## orthorhombic V$_{16}$OSe$_{15}$ in Fmm2
DFT-HSE06 results
computed band gap E$_{g}$: 2.44 eV

## cubic AlSr$_{2}$SbO$_{6}$ in Fm$\bar{3}$m
DFT-r2SCAN results
computed band gap E$_{g}$: 3.09 eV

## rhombohedral AlFeO$_{3}$ in R$\bar{3}$
DFT-HSE06 results
computed band gap E$_{g}$: 3.49 eV

## Ba2(C3O3N3)(OCN) in P-1
DFT-HSE06 results
computed band gap E$_{g}$: 6.04 eV

## orthorhombic ZnCu$_{2}$SiTe$_{2}$S$_{2}$ in Fmm2
r2SCAN+rVV10 results
computed band gap E$_{g}$: 0.41 eV

## trigonal Pb$_{3}$Te$_{2}$Se in P$\bar{3}$m1
DFT-HSE06 results
computed band gap E$_{g}$: 1.00 eV

## HgIn2Se4 in I-4
G0W0 with spin-orbit coupling results
computed band gap E$_{g}$: 1.51 eV
experimental value: band gap = 1.45 eV

## rhombohedral ScGaB$_{2}$O$_{6}$ in R$\bar{3}$
DFT-HSE06 results
computed band gap E$_{g}$: 6.56 eV